Calculated properties

formula	symmetry	system	theory	atomic volume [Å3/atom]	experiment
rhombohedral Ag2S3	R-3m	-	r²SCAN+D3(BJ)	17.5	-
orthorhombic Mg4SSe2Te	C222	+0.8% uniaxial strain along [001]	PBEsol	26.8	-
InGa3Al4N8	P3m1	-	HSE06	11.4	-
rhombohedral P4Te3	R-3m	-	r²SCAN+D3(BJ)	22.3	-
monoclinic FeNi8Au2	C2/m	-	EAM (force field)	12.0	-
Pt4Cu2InGa	I4/mmm	-	LAK	15.4	-
C6H4Br2O2Se	Pc	at 0.5 GPa	HSE06+D3(BJ)	13.3	C6H4Br2O2Se (Pc) at ambient pressure: volume 13.96 Å³/atom (120 K, diffraction)
monoclinic barium orthosilicate	P21/m	-	LAK	18.2	Ba2SiO4 (Pnma): volume 15.84 Å³/atom (diffraction)